crystal  symmetry  functional  remark  result  experimental value
B1 KF  -  PBE0  -  highest zone-center phonon frequency with LO-TO splitting 315 1/cm; zone-center LO phonon frequency 315 1/cm  zone-centre LO phonon 326 cm⁻¹ (cubic)
o-SiP  -  optB86b-vdW  -  ΔE_f -0.15 eV atom⁻¹  formation enthalpy -62 kJ/mol (298 K, relative to white phosphorus)
orthorhombic perovskite AlScO3  -  BLYP  -  ΔE_f -3.39 eV atom⁻¹  -
CrB-type NiB  -  r²SCANh  -  a-axis lattice constant 2.909 Å; b 7.288 Å; lattice parameter c 2.949 Å  a = 2.93 Å (oC8, on the paper's own axes)
zircon-type VNdO4  -  DFT-r2SCAN  without LO-TO splitting  highest-frequency Γ mode without LO–TO splitting 898 1/cm  highest zone-centre phonon 871.1 cm⁻¹ (Raman)
monoclinic CrF2  P21/c  HSEsol  -  a-axis lattice constant 3.540 Å; b 4.654 Å; lattice parameter c 5.481 Å; angle β between lattice vectors a and c 121.73 °  a = 3.513, b = 4.713, c = 5.565 Å (293 K, powder XRD, on the paper's own axes)
Na7Co2O6  C2/c  revPBE  -  ΔE_f -1.17 eV atom⁻¹  -
orthorhombic IrCaO3  Cmcm  r²SCAN+D4  -  ΔE_f -1.93 eV atom⁻¹  -